{"compound": "TaCuSi", "space_group": "P63/mmc", "method": "OFR2", "formation enthalpy [eV/atom]": -0.2}
{"compound": "trigonal tellurium", "space_group": "P3_121, trigonal", "system": "uniaxial ε_[0001] = +2.4%, ε⊥ = 0", "method": "HSE06", "theoretical band-gap energy [eV]": 0.8, "observed": "unstrained Te (P3221): band gap = 0.33 eV"}
{"compound": "BaCeAuTe3", "space_group": "Cmcm", "method": "TASK", "density of electronic states g(E) within roughly 0.4 eV on either side of the Fermi level [states/eV per atom]": 0.523, "degree of spin polarisation around EF [%]": 99.85, "highest spin magnetic moment among all atomic sites [Bohr magnetons]": 1.033}
{"compound": "monoclinic Li2SrCaMg2Si2N6", "space_group": "C2, monoclinic", "method": "HSE06", "theoretical band-gap energy [eV]": 4.2}
{"compound": "cubic tin", "space_group": "Pm-3n, cubic", "method": "rSCAN", "volume [Å³/atom]": 28, "observed": "Sn (I41/amd): volume = 27.05 Å³/atom (diffraction)"}
{"compound": "orthorhombic Nb5VRhNi", "space_group": "Pmm2, orthorhombic", "method": "HISS", "density of electronic states g(E) within roughly 0.2 eV on either side of the Fermi level [states/eV per atom]": 0.538}
{"compound": "trirutile Ta2VO6", "system": "(001)-plane biaxial strain: +3%, cell clamped out of plane", "method": "HSE06", "remark": "not the ground state", "onset energy of strong light absorption (abs. coeff. 10/μm) [eV]": 1.877, "reflectance (589 nm) [%]": 22.74, "real part of the complex refractive index at 589 nm": 2.633, "589 nm extinction coefficient": 0.658, "real part of the complex refractive index at 193 nm": 2.312, "193 nm extinction coefficient": 1.232}
{"compound": "tetragonal NbPt8", "space_group": "I4/mmm, tetragonal", "method": "MACE-MPA-0 (machine-learned potential)", "lowest q = 0 optical phonon frequency ν_opt (minus sign if imaginary) [cm⁻¹]": 77.78}
{"compound": "tetragonal Mn3Co4Ge", "space_group": "P4/mmm, tetragonal", "method": "WC", "total magnetic moment per atom [μB per atom]": 1.6}
{"compound": "trigonal W2CoNi2Si4", "space_group": "P3m1, trigonal", "method": "SOGGA11", "density of electronic states g(E) within roughly 0.2 eV on either side of the Fermi level [states/eV per atom]": 0.400}
{"compound": "Ag2MnCl4", "space_group": "I-4", "method": "LDA+U", "highest spin magnetic moment among all atomic sites [Bohr magnetons]": 4.533}
{"compound": "tetragonal Nb7Cr", "space_group": "I4/mmm, tetragonal", "method": "OFR2", "density of electronic states g(E) within roughly 0.2 eV on either side of the Fermi level [states/eV per atom]": 1.344}
{"compound": "SrCuGa", "space_group": "P63/mmc", "method": "vdW-DF-C09", "remark": "without LO-TO splitting", "highest phonon wavenumber at q = 0 (without LO–TO splitting) [cm⁻¹]": 188}
{"compound": "Ni4AgCu", "space_group": "Amm2", "method": "EAM (force field)", "remark": "without LO-TO splitting", "highest phonon wavenumber at q = 0 (without LO–TO splitting) [cm⁻¹]": 259}
{"compound": "In2PdHg2Cl8", "space_group": "C2/m", "method": "r2SCAN+rVV10", "remark": "doubtful", "electron effective mass [m_e]": 1.95}
{"compound": "monoclinic Hg3AsCl3", "space_group": "Pm, monoclinic", "method": "HSE06", "theoretical band-gap energy [eV]": 1.2}
{"compound": "Ti4Mn3Pd", "space_group": "P4/mmm", "method": "SevenNet-l3i5 (machine-learned potential)", "elastic stiffness c44 [GPa]": 38.18, "Poisson's ratio (Voigt–Reuss–Hill average)": 0.362, "polycrystalline P-wave velocity [km/s]": 5.457, "polycrystalline shear wave velocity [km/s]": 2.539, "ΘD (elastic) [K]": 353.6}
{"compound": "monoclinic Co3CuNi4", "space_group": "Cm, monoclinic", "system": "-1.5% equibiaxial strain in (001)", "method": "r2SCAN", "volume [Å³/atom]": 11}
{"compound": "trigonal Bi2SiN2O2", "space_group": "P-3m1, trigonal", "system": "using the Bi2CN2O2 cell parameters", "method": "HSE06", "onset energy of strong light absorption (abs. coeff. 10/μm) [eV]": 2.037, "reflectance (589 nm) [%]": 28.64, "real part of the complex refractive index at 589 nm": 3.203, "589 nm extinction coefficient": 0.538, "real part of the complex refractive index at 193 nm": 2.563, "193 nm extinction coefficient": 1.570}
{"compound": "monoclinic GeSeTe", "space_group": "P2_1/m, monoclinic", "method": "r2SCAN+rVV10", "reflectance (589 nm) [%]": 51.82, "real part of the complex refractive index at 589 nm": 3.111, "589 nm extinction coefficient": 2.988, "real part of the complex refractive index at 193 nm": 1.189, "193 nm extinction coefficient": 2.151}
{"compound": "rhombohedral Ti2Co3Al2", "space_group": "R3m, rhombohedral", "method": "PBEsol", "density of electronic states g(E) within roughly 0.2 eV on either side of the Fermi level [states/eV per atom]": 1.016, "highest spin magnetic moment among all atomic sites [Bohr magnetons]": 0.741}
{"compound": "monoclinic In2GaAlO6", "space_group": "Cm, monoclinic", "system": "+1% equibiaxial strain in (010)", "method": "PBEsol", "remark": "doubtful", "hole eff. mass (directional harmonic avg.) [m_e]": 3.389}
{"compound": "cubic CoFe7", "space_group": "Fm-3m, cubic", "method": "PBEsol", "remark": "doubtful", "formation enthalpy [eV/atom]": 0.1}
{"compound": "rhombohedral AlGa4NP4", "space_group": "R3m, rhombohedral", "system": "(0001)-plane biaxial strain: -4.5%, cell clamped out of plane", "method": "HSE06", "mean nearest-neighbour distance [Å]": 2.171, "shortest bond length from P to its first coordination sphere [Å]": 2.244, "maximum first-shell bond length around phosphorus [Å]": 2.313}
{"compound": "monoclinic MoPdTe4", "space_group": "P2_1/c, monoclinic", "method": "LAK", "density of electronic states g(E) within roughly 0.4 eV on either side of the Fermi level [states/eV per atom]": 0.581}
{"compound": "orthorhombic Hf2TiN", "space_group": "Cmmm, orthorhombic", "system": "using the Hf2ZrN cell parameters", "method": "PBEsol", "density of electronic states g(E) within roughly 0.2 eV on either side of the Fermi level [states/eV per atom]": 0.618, "average band velocity magnitude at EF [10⁵ m/s]": 2.934, "isotropic shear modulus μ (Hill approximation) [GPa]": 31.64, "Hill-averaged Young's modulus [GPa]": 86.38, "Poisson's ratio (Voigt–Reuss–Hill average)": 0.365, "polycrystalline P-wave velocity [km/s]": 3.835}
{"compound": "triclinic GaSeS", "space_group": "P1, triclinic", "method": "r2SCAN", "remark": "without LO-TO splitting", "highest phonon wavenumber at q = 0 (without LO–TO splitting) [cm⁻¹]": 402}
{"compound": "triclinic Ti2VTe4", "space_group": "P-1, triclinic", "system": "+0.8% equibiaxial strain in (001)", "method": "PBEsol+DMFT", "long-time d-shell moment in the paramagnet (maximum over sites) [Bohr magnetons]": 2.523, "max. instantaneous d moment [Bohr magnetons]": 2.859}
{"compound": "Ti2MnIr2PdAl2", "space_group": "P-4m2", "method": "PET-OMat-S (machine-learned potential)", "volume [Å³/atom]": 14}
{"compound": "tetragonal In5N3As2", "space_group": "I4/mmm, tetragonal", "method": "PET-OMAD-S (machine-learned potential)", "elastic stiffness c44 [GPa]": 19.95, "Poisson's ratio (Voigt–Reuss–Hill average)": 0.355, "polycrystalline P-wave velocity [km/s]": 4.049, "polycrystalline shear wave velocity [km/s]": 1.918, "ΘD (elastic) [K]": 247.4}
{"compound": "monoclinic Zr2S3Se", "space_group": "C2/m, monoclinic", "method": "PET-MAD-S 1.6+D3(BJ) (machine-learned potential)", "isotropic shear modulus μ (Hill approximation) [GPa]": 18.87, "Hill-averaged Young's modulus [GPa]": 47.94, "Poisson's ratio (Voigt–Reuss–Hill average)": 0.270}
{"compound": "monoclinic C20H8S2", "space_group": "P2_1/c, monoclinic", "system": "1.5 GPa", "method": "SCAN+rVV10", "remark": "doubtful", "hole eff. mass (directional harmonic avg.) [m_e]": 3.244}